Simulation summary

crystal & space group & case & theory & remark & result & lab value \\
\hline
barium strontium titanium oxide (BaSrTi$_{2}$O$_{6}$) & Fm$\bar{3}$m & - & BLYP & - & lattice constant a 8.040 Å & - \\
orthorhombic CrAs & - & - & BLYP & in its own antiferromagnetic order & net moment 0.00 μB per atom & CrAs (zincblende, F-43m): saturation moment per atom 1.5 μB (film, 300 K, epitaxial on GaAs(001), field in plane, SQUID magnetometry) \\
B2 YIr & Pm$\bar{3}$m & - & r²SCAN0 & - & lattice constant a 3.409 Å & a = 3.4 Å \\
carobbiite (KF) & - & - & B3LYP & - & calculated band gap 8.23 eV & band gap 10.9 eV \\
Ba-Sn compound BaSn$_{5}$ & P6/mmm & - & DFT-r2SCAN & - & transverse speed of sound 1.47 km/s; Debye temperature 152 K & Debye temperature 182 K (roughly, from the low-temperature heat capacity, on a single crystal) \\
pyrite FeS$_{2}$ & Pa$\bar{3}$ & - & revPBE+D3 & - & longitudinal speed of sound 8.49 km/s; transverse speed of sound 5.40 km/s; Debye temperature 755 K & longitudinal speed of sound 7910 m/s (pyrite), transverse speed of sound 5.006 km/s (295 K, Voigt-Reuss-Hill average of measured elastic constants), Debye temperature 645 K (from Debye-type fit to thermal expansion) \\
vuorelainenite (MnV$_{2}$O$_{4}$) & - & - & revPBE & - & energy of formation -1.92 eV per atom & - \\
cesium gadolinium zinc telluride (CsGdZnTe$_{3}$) & Cmcm & - & B3LYP & - & spin moment of Gd 7.03 μB & - \\
ReO3-type ScF$_{3}$ & - & - & r²SCAN+D4 & - & isotropic shear modulus 44.1 GPa; isotropic Young's modulus 115 GPa; isotropic Poisson's ratio 0.307; elastic constant C11 262 GPa; elastic constant C12 18.6 GPa; elastic constant C13 18.6 GPa & - \\
SbSBr & Pnma & on the r2SCAN+rVV10 structure & r²SCAN0 & - & calculated least direct gap 3.42 eV & band gap 2.22 eV \\
calcium zinc phosphide (CaZn$_{2}$P$_{2}$) & P$\bar{3}$m1 & - & PBE0 & - & energy of formation -0.82 eV per atom & - \\
BaMn2P2 & I4/mmm & - & HSEsol & - & lattice constant a 4.049 Å; lattice constant c 12.985 Å & a = 4.037, c = 13.061 Å \\